Computed values

α-SrSiO3 (space group C2/c) was studied in rev-vdW-DF2, where its volume equals 15.0 A^3/atom. As measured, it has a volume of 14.92 Å³/atom (293 K, diffraction). Within r2SCAN, L12 Cu3Au (space group Pm-3m) is found to have an energy of cohesion of 3.82 eV atom⁻¹. chromium germanium carbide MAX phase was studied in SCAN, where its elastic tensor component C33 equals 230 GPa, its elastic tensor component C44 equals 100 GPa and its elastic tensor component C66 equals 79.4 GPa. MnPt (space group P4/mmm) was studied in r²SCAN+D4 (remark: in its own antiferromagnetic order), where its net magnetic moment μ equals 0.00 μ_B/atom. Within r²SCANh, bismuth zinc oxyborate (space group Pba2) is found to have an elastic tensor component C33 of 184 GPa, an elastic tensor component C44 of 60.7 GPa and an elastic tensor component C66 of 50.3 GPa. Within revPBE, rock-salt sodium fluoride (space group Fm-3m) is found to have a formation energy of -2.62 eV atom⁻¹. As measured, it has a formation enthalpy of -137.1 kcal/mol (villiaumite). Cs2Hg6S7 (space group P42nm) was studied in r²SCAN+D3, where its formation energy equals -0.54 eV atom⁻¹. lithium borohydride (space group Pnma) was studied in PET-OMat (a learned potential that was trained on PBE), at its own relaxed structure and not DFT's, where its formation energy equals -0.33 eV atom⁻¹. Experimentally, LiBH4 (Pnma) has a formation enthalpy of -0.329 eV per atom (at 298 K, by solution calorimetry). Within PBEsol, Pb2MnO4 (space group P-421c) is found to have a volume of 14.9 A^3/atom. As measured, it has a volume of 14.98 Å³/atom (diffraction). Within rVV10, sodium β-alumina (NaAl11O17) is found to have a volume of 10.9 A^3/atom. In the lab, it shows a volume of 10.53 Å³/atom (diffraction). 3R-zirconium dichloride was studied in vdW-DF2, where its volume equals 23.4 A^3/atom. In experiments on it, the volume is 21.33 Å³/atom (diffraction). CdCl2-type nickel iodide (space group R-3m) was studied in revPBE (remark: it relaxed far from the starting structure), where its net magnetic moment μ equals 0.67 μ_B/atom.